Crystal; Space group; Theory; Result; experiment
PbI2; P-62m; GGA-PBE; calculated minimum vertical gap between the valence and conduction bands 1.93 eV; PbI2 (hexagonal, P-3m1): band gap 2.3 eV (300 K, direct)
CsTlSr2Cl6; I4/mmm; HSE; calculated minimum vertical gap between the valence and conduction bands 4.68 eV; -
Ruddlesden-Popper Sr2TiO4; -; r2SCANh; "calculated minimum vertical gap between the valence and conduction bands 3.46 eV; theoretical density 5.05 g/cm³; formation energy ΔE_cp relative to the most competing phases -11 meV per atom"; density 4.7 g/cm³
K2NiS2; I4/mmm; HSE; calculated minimum vertical gap between the valence and conduction bands 2.78 eV; -
SeO2; Ama2; r²SCAN; calculated minimum vertical gap between the valence and conduction bands 4.33 eV; -
Na3La2Sb3; R-3m; HSE; calculated minimum vertical gap between the valence and conduction bands 1.11 eV; -
RaZrS3; Cmc21; HSE; calculated minimum vertical gap between the valence and conduction bands 0.77 eV; -
Cs3Fe2O5; C2; r2SCAN+U; calculated minimum vertical gap between the valence and conduction bands 0.61 eV; -
K2PdS2; Immm; HSEsol; "calculated minimum vertical gap between the valence and conduction bands 2.83 eV; theoretical density 3.53 g/cm³"; -
Ba2SrV2O8; R3m; HSE; calculated minimum vertical gap between the valence and conduction bands 5.52 eV; -
HBO2; R3; HSE; calculated minimum vertical gap between the valence and conduction bands 9.07 eV; -
CuGaSnS4; I-4; HSE; calculated minimum vertical gap between the valence and conduction bands 2.09 eV; -
Ba2AuN; R-3m; HSE; calculated minimum vertical gap between the valence and conduction bands 1.10 eV; -
B-Nb2O5; C2/c; GGA-PBE; calculated minimum vertical gap between the valence and conduction bands 2.72 eV; Nb2O5 (orthorhombic, Pbam): band gap 3.5 eV
KSbP2S6; P21; HSE; calculated minimum vertical gap between the valence and conduction bands 3.11 eV; optical gap 2.9 eV (give or take 0.1, at room temperature, by diffuse reflectance, on a powder)
Na2MnTeO6; P21/c; GGA-PBE; calculated minimum vertical gap between the valence and conduction bands 0.67 eV; -